Computed values

In the lab, Zn3MoN4 (Pmn21) shows a volume of 12.33 Å³/atom (295 K, diffraction). Within DFT (LDA), Zn3MoN4 (space group I-42m) is found to have a mean atomic volume of 12 Å3/atom.
Within DFT-HSE06, MgCdZnSe3 (space group Imm2) is found to have a mean atomic volume of 26 Å3/atom.